Simulation summary

* nickel diphosphide (space group Pnnm): r2SCAN meta-GGA formation energy -0.43 eV per atom [lab value: NiP2 (C2/c): formation enthalpy = -129.3 kJ/mol (298 K, relative to white phosphorus)]
* MgIr2P2 (space group P3_221): GGA-PBEsol density 9.28 g/cm³, energy above competing phases 179 meV/atom
* rhombohedral perovskite lanthanum aluminate, temperature: 300, grain: 20: Boltzmann equation in the hybrid HSE06 mean lattice thermal conductivity at 300 K by the Boltzmann equation in HSE06 8.99 W/(m K), lattice thermal conductivity in its worst direction at 300 K by the Boltzmann equation in HSE06 8.21 W/(m K), ratio of the best direction's lattice thermal conductivity to the worst's at 300 K by the Boltzmann equation in HSE06 1.29, mean width of the phonons, as a share of their frequency, at 300 K by the Boltzmann equation in HSE06 2.20 %, share of the lattice thermal conductivity that is tunnelling between modes at 300 K by the Boltzmann equation in HSE06 8.00 %, mean lattice thermal conductivity in HSE06 at 300 K in grains of 20 nm 6.1 W/(m K) [lab value: thermal conductivity = 9 W/(m K) (295 K)]
* PbSiAsO6 (space group P312): G0W0@r2SCAN narrowing of the bands at the Fermi level by G0W0 from r2SCAN -3 %, occupied bandwidth by G0W0 from r2SCAN 9.95 eV, quasiparticle weight Z at the Fermi level by G0W0 from r2SCAN 0.58
* SnI3 (space group R-3c): r2SCAN+rVV10 density 5.20 g/cm³, energy above competing phases 107 meV/atom, cohesive energy 2.27 eV/atom, states at Fermi level 1.15 per eV per atom
* Mg3Nb2O8(100) slab (space group P2/c): r2SCAN meta-GGA surface energy 0.68 J/m²
* GaSi2Se (space group P3m1): r2SCAN+rVV10 calculated band gap 0.98 eV
* MgAl2As2Se (space group Imm2): r2SCAN+rVV10 density 3.57 g/cm³, energy above competing phases 77 meV/atom, cohesive energy 3.84 eV/atom
* PbGe2Te3 (space group Cmc21): r2SCAN+rVV10 volume 30.6 Å³ per atom
* SrPb4Te5(110) slab (space group I4/m): r2SCAN+rVV10 surface energy 0.42 J/m²
* SiB8O8F12 (space group P1): r2SCAN meta-GGA density 2.03 g/cm³, energy above competing phases 8 meV/atom, cohesive energy 5.88 eV/atom
* phosphorus oxynitride (space group P2_12_12_1): r2SCAN meta-GGA electrons' distance to the next band at their edge 0.22 eV, holes' least distance to the next band, among the states near their edge 0.00 eV, hole mass in the lightest direction 1.68 mₑ, hole mass in the heaviest direction 11.58 mₑ, distance from the holes' edge to the other spin's 0.00 eV, holes' distance to the next band at their edge 0.04 eV